How well do first-principles methods describe AcOBr (P4/nmm)?

### Lattice constant a
| source | value | notes |
|---|---|---|
| lab | 4.28 Å | - |
| PBEsol | 4.262 Å | calculated |
| r2SCAN | 4.308 Å | calculated |
| HSE06 | 4.287 Å | calculated |

### Density
| source | value | notes |
|---|---|---|
| lab | 7.89 g/cm³ | tetragonal |
| r2SCAN+D4 | 7.79 g/cm³ | calculated |
| rev-vdW-DF2 | 7.76 g/cm³ | calculated |
| PBEsol | 7.94 g/cm³ | calculated |
| r2SCAN+rVV10 | 7.77 g/cm³ | calculated |
| HSE06 | 7.622 g/cm³ | calculated |
| vdW-DF3-opt2 | 7.81 g/cm³ | calculated |
| r2SCAN | 7.61 g/cm³ | calculated |
| optB86b-vdW | 7.79 g/cm³ | calculated |

### Volume
| source | value | notes |
|---|---|---|
| lab | 22.62 Å³/atom | diffraction |
| r2SCAN+rVV10 | 23.01 Å³/atom | calculated |
| r2SCAN+D3(BJ)-ATM | 23.18 Å³/atom | calculated |
| HSE06 | 23.45 Å³/atom | calculated |
| PBEsol | 22.5 Å³/atom | calculated |
| vdW-DF3-opt2 | 22.88 Å³/atom | calculated |
| r2SCAN | 23.5 Å³/atom | calculated |
| MACE-MPA-0 (machine-learned potential) | 23.26 Å³/atom | calculated |
| LDA | 21.86 Å³/atom | calculated |
| rev-vdW-DF2 | 23.03 Å³/atom | calculated |
| r2SCAN+D4 | 22.95 Å³/atom | calculated |
| MACE-MPA-0+D3(BJ) (machine-learned potential) | 21.88 Å³/atom | calculated |
| optB86b-vdW | 22.96 Å³/atom | calculated |

### Lattice constant c
| source | value | notes |
|---|---|---|
| lab | 7.41 Å | - |
| PBEsol | 7.432 Å | calculated |
| HSE06 | 7.656 Å | calculated |
| r2SCAN | 7.598 Å | calculated |